Computed values

[PBEsol] GaAl4N3As2 (R3m): V/N = 14.5 A^3/atom
[HSE06] Hf-Zr-Rh-Ga compound Hf2ZrRh6Ga3 (Immm): V/N = 15.3 A^3/atom
[PBEsol] ScAl2N3 (scandium aluminum nitride) (Imm2): V/N = 11.6 A^3/atom
[PBEsol] Ru2NiAl3 (P4/mmm): V/N = 12.8 A^3/atom
[PBEsol] Au-Ag-In compound Au3Ag2In (P-6m2): V/N = 17.7 A^3/atom
[PBEsol] Cu2ZnSnSe4 (copper zinc tin selenide) (I-42m): V/N = 22.6 A^3/atom [expt.: volume 22.93 Å³/atom (diffraction)]
[rSCAN] palladosilicide (Pd2Si): V/N = 14.1 A^3/atom [expt.: volume 13.94 Å³/atom (diffraction)]
[HSE06] BaAuSn3 (I4mm): V/N = 28.5 A^3/atom [expt.: volume 27.75 Å³/atom (293 K, diffraction)]
[PBEsol] ordered Mg0.5Hg0.5O (R-3m): V/N = 13.3 A^3/atom
[PBEsol] K2PdC2 (P-3m1): V/N = 23.2 A^3/atom
[B3LYP] CdTiTeO6 (P312): V/N = 12.7 A^3/atom
[PET-OMat-S (machine-learned potential)] Co2Si (cobalt silicide) (Fm-3m), (001) plane strained biaxially by +1%: V/N = 12.4 A^3/atom [expt.: unstrained Co2Si (Pnma): volume 10.89 Å³/atom (diffraction)]